First-principles data

[DFT (r2SCAN)] Ba2MnTeO6 (#139) (remark: not the ground state): lattice constant a = 5.814 Å, lattice constant c = 8.225 Å, density = 6.607 g/cm³, mean distance to the nearest neighbour = 2.160 Å
[hybrid DFT (HSE06)] sodium copper fluoride (Na2CuF4) (#14): largest spin moment on one atom = 0.812 μB
[DFT (r2SCAN)] Mg2BeCd2HgS6 (#6): volume = 22.5 Å³/atom
[DFT (PBEsol)] strontium hafnium manganese oxide (Sr3HfMn2O9) (#164): largest spin moment on one atom = 2.537 μB
[DFT (PBEsol)] InYS2 (Cmme): volume = 21.5 Å³/atom
[PET-OMat-S (machine-learned potential)] Ga4Al3Sb4As3 (#44): volume = 27.4 Å³/atom
[DFT (r2SCAN)] ordered Ge1.5Si1.5N4 (#174): elastic Debye temperature = 735.2 K
[hybrid DFT (HSE06)] Zr6CSb (#148): calculated band gap = 0.00 eV
[SOGGA] RbBrF2 (#166): volume = 26.9 Å³/atom
[DFT (PBEsol)] RbFeCl3 (Pm-3m), -1.5% uniaxial strain along [001]: largest spin moment on one atom = 3.214 μB, energy relative to the unstrained cell = 0.847 meV/atom, uniaxial stress, positive in tension = -0.859 GPa; vs measured: unstrained RbFeCl3 (P63/mmc): ordered moment = 2 μB (for Fe, 1.6 K, neutron powder diffraction)
[rev-vdW-DF2] In2AlTeSe2 (#8), -2% biaxial strain in the (001) plane: volume = 29.5 Å³/atom
[r2SCAN+SOC] Rh2GeAs (Pmc21): calculated band gap = 0.00 eV